CrNaGeS4 [Pm] / r2SCAN / calculated energy band gap 1.00 eV
Bi2O3 [P-3m1] / DD-r²SCANH with spin-orbit coupling / calculated energy band gap 1.85 eV [expt.: Bi2O3 (α, monoclinic, P21/c): band gap = 2.8 eV]
TaAgRb2S4 [Fddd] / r²SCAN+rVV10 / calculated energy band gap 2.81 eV
vacancy-ordered double perovskite TiRb2Br6 / r2SCAN / calculated energy band gap 1.75 eV
Cs3Ge3BrCl8 [Cm] / HSE06 / calculated energy band gap 2.25 eV
LiGaSiTe4 [I-4] / r²SCAN+rVV10 / calculated energy band gap 1.56 eV
RbB3O5 [P41] / r2SCAN / calculated energy band gap 5.18 eV
WSr2O5 [Pna21] / HSE06 / calculated energy band gap 4.49 eV [expt.: band gap = 4.0 eV (powder, UV-vis diffuse reflectance)]
NbKSe2 [P63/mmc] / HSE06 / calculated energy band gap 1.19 eV
Pb3Cs4F10 [Pc] / HSE06 / calculated energy band gap 4.95 eV
PbSb2Te4 [R-3m] / HSE06 / calculated energy band gap 0.41 eV
NbTaBi2O8 [C2] / HSE06 / calculated energy band gap 3.81 eV
WTeO6 [R-3] / r2SCAN / calculated energy band gap 2.42 eV
NaScCl4 [P2/c] / HSE06+D3 / calculated energy band gap 5.28 eV
AlAg2 [Cmcm] / r2SCAN / calculated energy band gap 0.00 eV
KGeBr3 [R3c] / HSE06 / calculated energy band gap 2.33 eV